| crystal | space group | case | functional | remark | ΔHf [eV/atom] | experimental value |
|---|---|---|---|---|---|---|
| InAlO3 | R-3c | - | PBE+D3(BJ) | - | -2.31 | - |
| CaMnF₅ | C2/c | - | PBE+U | - | -3.43 | - |
| Ge₂SbInTe₅ | P3m1 | - | LDA | doubtful: it includes the strain energy of another functional's geometry | -0.08 | - |
| TiNiSi₄ | P4/mmm | - | PBE | doubtful: it includes the strain energy of another functional's geometry | -0.34 | - |
| Pt2GeSi | P21/m | - | PBE | doubtful: it includes the strain energy of another functional's geometry | -0.56 | - |
| Ta₂VC₃ | P-6 | - | vdW-DF-cx | - | -0.12 | - |
| Lu₂NiSiS₆ | P4/mmm | - | r²SCAN | - | -0.83 | - |
| eta-AuSn4 | Ccce | - | PBEsol | doubtful: it includes the strain energy of another functional's geometry | -0.11 | AuSn4 (Aea2): formation enthalpy = -39.5 kJ/mol, or -0.0819 eV per atom (by solution calorimetry) |
| In₂SeS | P3m1 | P3m1 order with 33% unlike pairs | PET-OMat-S+D3(BJ) (machine-learned potential) | - | -0.54 | - |
| ZrTaSi₂ | Pmm2 | - | PBE | - | -0.36 | - |
| Ba₂ZrPbO₆ | P4/mmm | - | PBEsol | doubtful: it includes the strain energy of another functional's geometry | -2.57 | - |
| Ti₃Zr₃C₄ | P3m1 | - | LDA | - | -0.72 | - |
| RuCo | R-3m | - | vdW-DF-cx | not the ground state; doubtful: it includes the strain energy of another functional's geometry | 0.19 | - |
| Ta₂Nb₃P₅ | C2/m | - | PET-OMat-S (machine-learned potential) | - | -0.55 | - |
| Zr₃N₄ | I-43d | - | RPBE | doubtful: it includes the strain energy of another functional's geometry | -1.45 | - |
| MgMnSe₂ | P-4m2 | - | PBE | - | -0.85 | - |